Computed values

ordered Sn$_{0.4}$Ge$_{0.6}$Se$_{0.2}$Te$_{0.8}$ in #160, (11$\bar{2}$0) plane strained biaxially by -2.4%
functional: rVV10
atomic volume: 29.2 Å3/atom

Cr1 Cu3 Se4 in #215
functional: DFT-r2SCAN
atomic volume: 21.9 Å3/atom

Pt1 Rh1 Zr1 in #194
functional: DFT-HSE06
atomic volume: 16.4 Å3/atom

ordered PbSe$_{0.8}$Te$_{0.2}$ in #166, P = 6 GPa
functional: DFT-PBEsol
atomic volume: 26.7 Å3/atom

O2 Si1 in #14, (100) plane strained biaxially by -0.75%
functional: non-SCC DFTB (tight binding)
atomic volume: 13.2 Å3/atom
experiment: unstrained O2 Si1 (P3221): volume = 12.55 Å³/atom (diffraction)

Hf1 In1 Pd6 in #123
functional: PET-OMat-S (machine-learned potential)
atomic volume: 16.3 Å3/atom

ordered Ga$_{0.2}$Al$_{0.8}$As$_{0.2}$Sb$_{0.8}$ in #160
functional: DFT-r2SCAN
atomic volume: 28.1 Å3/atom

beta-KrF$_{2}$, P = 1 GPa
functional: BEEF-vdW
atomic volume: 20.9 Å3/atom

CSi3 in P-4m2
functional: MS-PBEl
atomic volume: 14.9 Å3/atom

Hg3 Mg2 Se3 Te3 Zn1 in #8
functional: DFT-HSE06
atomic volume: 30.3 Å3/atom

Ag1 Cs2 Se4 Ta1 in #70, uniaxial strain ε = +1% along [010]
functional: optPBE-vdW
atomic volume: 36.5 Å3/atom

Mg3 O1 Sn1 in #221
functional: rMS-RPBEl
atomic volume: 17.0 Å3/atom

Mn3 Si1 in #225, uniaxial strain ε = -2.4% along [001]
functional: PET-OMat-S (machine-learned potential)
atomic volume: 11.0 Å3/atom
experiment: unstrained Mn3 Si1 (Fm-3m): volume = 11.71 Å³/atom (diffraction)

Ge2 Ta1 in #70
functional: DFT-HSE06
atomic volume: 16.1 Å3/atom
experiment: Ge2 Ta1 (P6222): volume = 15.79 Å³/atom (diffraction)

Al1 Mo1 Nb4 in #123
functional: PET-MAD-S 1.6 (machine-learned potential)
atomic volume: 17.4 Å3/atom

Hf3TiO8 in C2/m, -1.6% biaxial strain in the (001) plane
functional: DFT-PBEsol
atomic volume: 11.8 Å3/atom